Calculated properties

According to CAM-B3LYP, a Gd dopant on a Bi site in GeBi2Te4 [R-3m] (1-in-8 replacement) has a calculated width of the largest electronic gap close to EF of 3.295 eV, a calculated HOMO-LUMO gap of 3.295 eV, a net magnetic moment of the simulation cell (spin only) of 7 μB and a maximum site-projected spin moment of 7.062 μB. As measured, undoped GeBi2Te4 (R-3m) has a band gap of 0.18 eV.
At the PBEsol+U level, Ti substituting for Hf in HfGaF5 [C2/c] (1 in 4) shows a calculated width of the largest electronic gap close to EF of 2.306 eV and a calculated HOMO-LUMO gap of 2.306 eV.
According to hybrid DFT (HSE06), a neutral missing Se atom (site 5 of 7) in HgCd7Se7Te [P3m1] (simulation box of 48 atoms) has a calculated width of the largest electronic gap close to EF of 0.764 eV and a calculated HOMO-LUMO gap of 0.764 eV.
According to hybrid DFT (HSE06), neutral antisite Pb on the Ba sublattice in orthorhombic PbBaO3 (simulation box of 30 atoms) has a calculated width of the largest electronic gap close to EF of 0.847 eV and a calculated HOMO-LUMO gap of 0.847 eV.
According to TASK, a Pb dopant on an In site (site 1 of 2) in SnIn2CdO6 [R3] (1-in-6 replacement) has a calculated width of the largest electronic gap close to EF of 1.486 eV and a calculated HOMO-LUMO gap of 0.000 eV.
According to hybrid DFT (HSE06), SnMnTl2Te4 [I-42m] (remark: not the ground state) has a calculated width of the largest electronic gap close to EF of 0.951 eV, a calculated HOMO-LUMO gap of 0.951 eV and a maximum site-projected spin moment of 4.641 μB.
According to hybrid DFT (HSE06), a Bi dopant on a Sb site (site 6 of 8) in AlIn3Sb4 [Cm] (1-in-16 replacement) has a calculated width of the largest electronic gap close to EF of 0.565 eV and a calculated HOMO-LUMO gap of 0.565 eV.
According to hybrid DFT (HSE06), a neutral missing K atom in KSO4 [P-1] (simulation box of 24 atoms) has a calculated width of the largest electronic gap close to EF of 4.097 eV, a calculated HOMO-LUMO gap of 1.953 eV, a net magnetic moment of the simulation cell (spin only) of 1 μB and a maximum site-projected spin moment of 0.444 μB.
According to GW (G0W0@r2SCAN), Cl substituting for F (next to 1 Au) in CuAuF5 [C2/c] (1 in 20) has a calculated width of the largest electronic gap close to EF of 3.711 eV and a calculated HOMO-LUMO gap of 3.711 eV.
According to DFT (PBEsol), α-As2Te3 [C2/m] has a calculated width of the largest electronic gap close to EF of 0.435 eV and a calculated HOMO-LUMO gap of 0.435 eV. Measurements on it find a band gap of 1.0 eV (298 K).
According to DFT (PBEsol), a neutral S-on-Te antisite in Ga2STe2 [Imm2] (35-atom cell) has a calculated width of the largest electronic gap close to EF of 1.387 eV and a calculated HOMO-LUMO gap of 1.387 eV.
According to hybrid DFT (HSE06), a Li dopant on a Mg site (site 1 of 2) in ZnCd3Mg2Te6 [Cm] (16.7% Li-doped) (remark: doubtful: the k-mesh, or the interpolation on it, may be too coarse) has a calculated width of the largest electronic gap close to EF of 2.070 eV.
According to hybrid DFT (HSE06), a P dopant on a Te site (site 2 of 3) in HgCdSeTe [P1] (1-in-9 replacement) has a calculated width of the largest electronic gap close to EF of 0.458 eV and a calculated HOMO-LUMO gap of 0.000 eV.
At the HISS level, a neutral missing Cd atom (site 2 of 3) in Cd3Se2Te [Fdd2] (simulation box of 24 atoms) shows a calculated width of the largest electronic gap close to EF of 1.784 eV and a calculated HOMO-LUMO gap of 1.784 eV.
At the hybrid DFT (HSE06) level, an As dopant on a Sb site in Al3InSb4 [I-42m] (12.5% As-doped) shows a calculated width of the largest electronic gap close to EF of 1.343 eV and a calculated HOMO-LUMO gap of 1.343 eV.
According to MS2, a Ga dopant on an Al site (site 1 of 3) in Al3InN4 [R3m] (1-in-12 replacement) has a calculated width of the largest electronic gap close to EF of 1.349 eV and a calculated HOMO-LUMO gap of 1.349 eV.
At the DFT (LDA) level, ST12 Ge shows a calculated width of the largest electronic gap close to EF of 0.386 eV and a calculated HOMO-LUMO gap of 0.386 eV.
At the mBEEF level, neutral antisite S on the Pb sublattice in PbN2S2 [P2_12_12_1] (simulation box of 40 atoms) shows a calculated width of the largest electronic gap close to EF of 0.711 eV and a calculated HOMO-LUMO gap of 0.711 eV.
According to hybrid DFT (HSE06), As substituting for Te (next to 3 Ba, 2 Ca and 1 Sr) in Ba2SrCaTe4 [P2/m] (4.17% As) has a calculated width of the largest electronic gap close to EF of 1.140 eV, a calculated HOMO-LUMO gap of 0.945 eV, a net magnetic moment of the simulation cell (spin only) of 1 μB and a maximum site-projected spin moment of 0.615 μB.
According to DD-r2SCANH, GaP has a calculated width of the largest electronic gap close to EF of 2.355 eV and a calculated HOMO-LUMO gap of 2.355 eV. Experiment gives it a band gap of 2.2 eV (p-type).
According to hybrid DFT (HSE06), an As dopant on an O site (site 1 of 3) in triclinic double perovskite MoMgSr2O6 (1-in-18 replacement) (remark: doubtful: a missing or small moment may come from starting with too little spin, or none) has a calculated width of the largest electronic gap close to EF of 0.851 eV, a calculated HOMO-LUMO gap of 0.000 eV, a net magnetic moment of the simulation cell (spin only) of 0.000 μB and a maximum site-projected spin moment of 0.003 μB. Experiment gives undoped MoMgSr2O6 (P-1) an optical gap of 2.7 eV (at room temperature, from the onset of optical absorption).
At the AM05 level, a neutral Al vacancy in LiAlO2 [I41/amd] (40-atom cell) shows a calculated width of the largest electronic gap close to EF of 6.158 eV and a calculated HOMO-LUMO gap of 0.000 eV.
At the DD-r2SCANH level, MnCl4 [P2/c] shows a calculated width of the largest electronic gap close to EF of 2.044 eV, a calculated HOMO-LUMO gap of 2.044 eV and a maximum site-projected spin moment of 3.106 μB.
According to hybrid DFT (HSE06), a neutral As vacancy (site 3 of 4) in In3Ga2As4Sb [Cm] (30-atom cell) has a calculated width of the largest electronic gap close to EF of 0.755 eV and a calculated HOMO-LUMO gap of 0.000 eV.